First-principles data

| formula | symmetry | case | observed | method | remark | result |
|---|---|---|---|---|---|---|
| beta-TaNO | #14 | +2% axial strain in the [100] direction | unstrained TaNO (P21/c): smallest direct gap 2.67 eV (powder, optical) | PBE | - | calculated smallest direct gap 2.230 eV |
| Nb3AsP2 | #8 | Cm-ordered, unlike-pair fraction 50% | - | PBE+D2 | - | calculated band gap 0.0 eV |
| fluorite-type SiO2 | #225 | - | SiO2 (α-quartz, P3121): band gap 8.9 eV | LAK | - | calculated band gap 2.6 eV |
| Al4N3F3 | C2 | - | - | PBE | - | electron effective mass 0.34 m_e |
| h-ScN | #194 | initial structure: wurtzite | - | r2SCAN | doubtful: it includes the strain energy of another functional's geometry | energy relative to the rocksalt structure 121.1 meV/atom |
| Ni3PdIn2 | #107 | - | - | SevenNet-0 (machine-learned potential) | - | formation energy -0.1 eV/atom |
| tetragonal Ru2Si3 | #116 | ε = -4.5% along [001], all other strain components zero | - | PBEsol | - | mean distance to the nearest neighbour 2.288 Å; shortest distance from Ru to its first shell of neighbours 2.265 Å; longest distance from Ru to its first shell of neighbours 2.992 Å |
| Li2Au3H6 | #12 | - | - | PBE | - | calculated band gap 0.0 eV |
| HfZr2N3 | #164 | - | - | vdW-DF | - | density of states within about 0.4 eV of the Fermi level 0.329 states/eV per atom |
| Ti2GeO6 | C2 | - | - | PBE+U | - | lowest optical phonon at the zone centre (negative if imaginary) 87.20 cm⁻¹ |
| AuAlI4 | #166 | at p = 2 GPa | - | PBE+D3(BJ) | - | density of states within about 0.2 eV of the Fermi level 0.727 states/eV per atom |
| W2S3Te | Pmc21 | -1.2% uniaxial strain along [100] | - | HSE06@PBE | - | calculated band gap 1.2 eV |
| Ti2TaVC4 | #12 | -4.5% biaxial strain in (001), no Poisson relaxation | - | GFN1-xTB (tight binding) | - | energy relative to the unstrained cell 88.30 meV/atom; mean in-plane stress, positive in tension -41.43 GPa |
| Sc2GaAl | Cmmm | +2.4% biaxial strain in the (100) plane | - | PBE | - | volume 20 Å³/atom |
| HgZnTe2 | #156 | ε_biax = -0.75% in the (0001) plane | - | PBE | - | calculated band gap 0.0 eV |
| cubic K2SiF6 | #225 | +0.8% axial strain in the [001] direction | unstrained K2SiF6 (cubic, Fm-3m): density 2.66 g/cm³ | PBE | - | density 2.587 g/cm³; mean distance to the nearest neighbour 1.990 Å; shortest distance from Si to its first shell of neighbours 1.720 Å; longest distance from Si to its first shell of neighbours 1.722 Å; mean transverse strain -0.244 % |
| Sc3Ga2N5 | I4/mmm | on the lattice of Sc3In2N5 | - | r2SCAN | - | lowest optical phonon at the zone centre (negative if imaginary) -171.3 cm⁻¹ |
| wurtzite InSb | - | - | InSb (F-43m): volume 34.12 Å³/atom (diffraction) | PBE+D3(BJ) | - | volume 35 Å³/atom |
| HfZrSi2Se8 | I-4m2 | - | - | MACE-MPA-0 (machine-learned potential) | - | lowest optical phonon at the zone centre (negative if imaginary) -35.20 cm⁻¹ |
| AgDyO2 | #141 | - | - | PBE | - | formation energy -2.1 eV/atom |
| Gd2O3 | #164 | at the lattice parameters of La2O3 | - | PBE0 | - | largest spin moment on one atom 6.852 μB |
| BaNiS2 | P4/nmm | - | volume 21.82 Å³/atom (diffraction) | PET-MAD-S 1.6 (machine-learned potential) | - | volume 22 Å³/atom |
| defect stannite ZnGa2S4 | - | - | - | MACE-MPA-0+D3(BJ) (machine-learned potential) | - | energy relative to the I-4 structure 11.62 meV/atom |
| CdZnTe2 | #156 | ε_biax = +0.75% in the (0001) plane | - | PBEsol+D3 | - | hole mass (harmonic mean over directions) 0.222 m_e; energy relative to the unstrained cell 0.944 meV/atom; mean in-plane stress, positive in tension 0.673 GPa |